Calculated properties

Sn4S5TeSe2 [Cm] by PET-OMat-S (machine-learned potential) -> volume 26 Å³/atom
CdHgSTe [P3m1] by Stillinger-Weber (force field) -> volume 29 Å³/atom
WMo3S5Se3 [Cm], -1.5% biaxial strain in the (100) plane by PBE+D3(BJ) -> volume 18 Å³/atom
lithium silver aluminum nitride (Li2AgAlN2) [Pmn2_1], at 12 GPa by GGA-PBE -> volume 10 Å³/atom
SrSnPb2 intermetallic [P4/mmm] by GGA-PBE -> volume 31 Å³/atom
lithium titanium oxide (Li4TiO4) [Cmcm], -1% uniaxial strain along [001] by GGA-PBE -> volume 10 Å³/atom
zinc indium gallium oxide (Zn3InGaO6) [R3m], -3% uniaxial strain along [0001] by GGA-PBE -> volume 12 Å³/atom
Mo6SnS8 [R-3] by GGA-PBE -> volume 19 Å³/atom [experiment: volume 18.54 Å³/atom (diffraction)]
Pt4GeSi3 [Pmc2_1], -2% uniaxial strain along [010] by PET-OMAD-S (machine-learned potential) -> volume 15 Å³/atom
CoAgCu4 intermetallic [Pm] by GGA-PBE -> volume 13 Å³/atom
In2Ga2P3As [R3m], +3% biaxial strain in the (0001) plane by GGA-PBEsol -> volume 24 Å³/atom
SrGe6N8 [Imm2] by PET-MAD-S 1.6 (machine-learned potential) -> volume 14 Å³/atom